Within r²SCAN, orthorhombic GeSiCSn (Pmm2) is found to have an electronic DOS in a window of about ±0.2 eV centered on the Fermi energy of 0.273 states/eV per atom and an average band velocity magnitude at E$_{F}$ of 8.508 10⁵ m/s. orthorhombic indium lead phosphide (In$_{2}$PbP$_{2}$) (Cmcm) ([100] axis strained by +1.6%, remaining dimensions unchanged) was studied in GGA-PBEsol (remark: doubtful: the k-mesh, or the interpolation on it, may be too coarse), where its electronic DOS in a window of about ±0.2 eV centered on the Fermi energy equals 0.314 states/eV per atom. Within PBE+D3, monoclinic copper cadmium sulfide (CuCdS$_{2}$) (C2/m) is found to have an electronic DOS in a window of about ±0.2 eV centered on the Fermi energy of 0.347 states/eV per atom and an average band velocity magnitude at E$_{F}$ of 5.226 10⁵ m/s. Within GGA-PBE, monoclinic Li-Mg-Sn compound LiMg$_{2}$Sn (Cm) is found to have an electronic DOS in a window of about ±0.2 eV centered on the Fermi energy of 0.328 states/eV per atom and an average band velocity magnitude at E$_{F}$ of 9.005 10⁵ m/s. PdAuSn8 (C222) was studied in GGA-PBEsol (remark: doubtful), where its electronic DOS in a window of about ±0.2 eV centered on the Fermi energy equals 0.421 states/eV per atom. monoclinic MoRuSe$_{2}$Te$_{2}$ (P2/m) was studied in rVV10, where its electronic DOS in a window of about ±0.2 eV centered on the Fermi energy equals 0.459 states/eV per atom. Within LDA, Fe4P (Pm-3m) (remark: doubtful) is found to have an electronic DOS in a window of about ±0.2 eV centered on the Fermi energy of 0.912 states/eV per atom, a spin polarization around the Fermi energy of -57.31 % and an elastic stiffness coefficient c$_{11}$ of 426.8 GPa. cubic Fe-Ni compound FeNi (Pm$\bar{3}$m) was studied in GGA-PBE, where its electronic DOS in a window of about ±0.2 eV centered on the Fermi energy equals 1.603 states/eV per atom, its average band velocity magnitude at E$_{F}$ equals 2.640 10⁵ m/s, its spin polarization around the Fermi energy equals -79.18 % and its highest spin magnetic moment among all atomic sites equals 2.809 μ_B. When Fe0.5Ni0.5 (alloy, Fm-3m) is measured, the ordered moment is 2.6 μB (for Fe, neutron diffraction and magnetometry). Within r²SCAN, α-Sn is found to have an electronic DOS in a window of about ±0.2 eV centered on the Fermi energy of 0.029 states/eV per atom, a G$_{H}$ of 25.37 GPa, a Young's modulus (Voigt–Reuss–Hill average) of 63.73 GPa, an elastic stiffness coefficient c$_{11}$ of 67.48 GPa, an elastic stiffness coefficient c$_{12}$ of 31.56 GPa and an elastic stiffness coefficient c$_{44}$ of 31.98 GPa. Measurements on it find a C11 of 69.1 GPa (α (diamond cubic)), a C12 of 33 GPa (inelastic neutron scattering data) and a C44 of 36.2 GPa (inelastic neutron scattering). Measurements on Sn (I41/amd) find a shear modulus of 18 GPa (cast). Measurements on Sn (β (tetragonal), I41/amd) find a Young's modulus of 44 GPa. Within r2SCAN+rVV10, HfReS2Se2 (P3m1) is found to have an electronic DOS in a window of about ±0.2 eV centered on the Fermi energy of 0.496 states/eV per atom. Within r²SCAN, cubic niobium nitride (NbN) (Fm$\bar{3}$m) is found to have an electronic DOS in a window of about ±0.2 eV centered on the Fermi energy of 0.502 states/eV per atom and an average band velocity magnitude at E$_{F}$ of 8.245 10⁵ m/s. Within LAK, orthorhombic Ta-Al compound TaAl$_{3}$ (Cmmm) is found to have an electronic DOS in a window of about ±0.2 eV centered on the Fermi energy of 0.443 states/eV per atom and an average band velocity magnitude at E$_{F}$ of 5.973 10⁵ m/s. B2 ZnEr was studied in r²SCAN, where its electronic DOS in a window of about ±0.2 eV centered on the Fermi energy equals 1.288 states/eV per atom, its average band velocity magnitude at E$_{F}$ equals 2.414 10⁵ m/s, its spin polarization around the Fermi energy equals -46.40 % and its highest spin magnetic moment among all atomic sites equals 2.777 μ_B. Within GGA-PBEsol, RuPd2NiSi4 (Pm) (+2.4% uniaxial strain along [100], other dimensions held) is found to have an electronic DOS in a window of about ±0.2 eV centered on the Fermi energy of 0.250 states/eV per atom, a strain energy of 6.953 meV atom⁻¹ and an axial stress under uniaxial loading (tensile positive) of 6.804 GPa. An atomically thin sheet of tin vanadium sulfide (SnV$_{2}$S$_{6}$) was studied in r²SCAN, where its electronic DOS in a window of about ±0.2 eV centered on the Fermi energy equals 0.581 states/eV per atom, its spin polarization around the Fermi energy equals 99.35 % and its highest spin magnetic moment among all atomic sites equals 1.206 μ_B. Within GGA-PBE, an atomically thin sheet of palladium tantalum niobium selenide (PdTaNbSe$_{6}$) (lattice fixed to that of PdTaNbS$_{6}$) is found to have an electronic DOS in a window of about ±0.2 eV centered on the Fermi energy of 0.192 states/eV per atom.